{"compound": "CaMgAsCl", "space_group": "R3̄m, rhombohedral", "method": "r²SCAN+D3(BJ)", "volume [Å³ per atom]": 24}
{"compound": "BaMgAg₂V₂O₈", "space_group": "P3̄, trigonal", "method": "B1WC", "volume [Å³ per atom]": 13}
{"compound": "Sn₄Se₂STe", "space_group": "Cmmm, orthorhombic", "method": "r2SCAN", "volume [Å³ per atom]": 28}
{"compound": "La₂AuZn", "space_group": "Pm, monoclinic", "method": "vdW-DF3-opt2", "volume [Å³ per atom]": 27}
{"compound": "In₃AlN₃Sb", "space_group": "Pmm2, orthorhombic", "method": "r2SCAN", "volume [Å³ per atom]": 18}
{"compound": "CaTiPt₂In", "space_group": "I4̄m2, tetragonal", "method": "r2SCAN", "volume [Å³ per atom]": 21}
{"compound": "Al₂In₂AsBi₃", "space_group": "Pmm2, orthorhombic", "method": "HSE06", "volume [Å³ per atom]": 32}
{"compound": "SrCu2Ge", "space_group": "R-3m", "method": "PBEsol", "volume [Å³ per atom]": 20}
{"compound": "TiW₅Sb₂", "space_group": "P4̄m2, tetragonal", "method": "r²SCAN+SOC", "volume [Å³ per atom]": 17}
{"compound": "Cu₂MnSiSe₄", "space_group": "Fmm2, orthorhombic", "method": "PBEsol", "volume [Å³ per atom]": 21}
{"compound": "TaIrSi", "space_group": "F4̄3m, cubic", "system": "-1.5% biaxial strain in the (001) plane", "expt.": "unstrained TaIrSi (Pnma): volume = 14.64 Å³/atom (diffraction)", "method": "TPSS", "volume [Å³ per atom]": 17}
{"compound": "NaAlAsH", "space_group": "P6₃mc, hexagonal", "system": "at 3 GPa", "method": "r2SCAN", "volume [Å³ per atom]": 17}
{"compound": "ZrTiCSe", "space_group": "P6̄m2, hexagonal", "method": "MACE-MPA-0 (machine-learned potential)", "volume [Å³ per atom]": 15}
{"compound": "cubic antiperovskite Ca₃AuN", "expt.": "volume = 22.42 Å³/atom (diffraction)", "method": "SOGGA", "volume [Å³ per atom]": 22}
{"compound": "BAl₃P₃Sb", "space_group": "P3m1, trigonal", "method": "r2SCAN", "volume [Å³ per atom]": 20}
{"compound": "CsScSeTe", "space_group": "R3m, rhombohedral", "method": "r2SCAN", "volume [Å³ per atom]": 33}
{"compound": "Co₃PdC", "space_group": "Pm3̄m, cubic", "method": "r2SCAN", "volume [Å³ per atom]": 11}
{"compound": "Ca2IrPtN2", "space_group": "Pmmm", "method": "revTPSS", "volume [Å³ per atom]": 17}
{"compound": "ordered Ge₀.₂₅Si₀.₇₅", "space_group": "Pmmn, orthorhombic", "system": "+3% biaxial strain in the (001) plane", "method": "LDA", "volume [Å³ per atom]": 21}
{"compound": "Cd6S2Te3Se", "space_group": "Cm", "method": "r2SCAN", "volume [Å³ per atom]": 31}
{"compound": "Sc₃Cu₂Sn₃", "space_group": "P6̄2m, hexagonal", "method": "PBEsol", "volume [Å³ per atom]": 19}
{"compound": "CrAs₂", "space_group": "P6₃/mmc, hexagonal", "method": "PBEsol", "volume [Å³ per atom]": 17}
{"compound": "Mg2Be4S3Se3", "space_group": "P3m1", "method": "PBEsol", "volume [Å³ per atom]": 18}
{"compound": "CaAl2O4", "space_group": "P21/m", "system": "-1.2% uniaxial strain along [100]", "expt.": "unstrained CaAl2O4 (P21/c): volume = 12.73 Å³/atom (diffraction)", "method": "r²SCAN-L", "volume [Å³ per atom]": 10}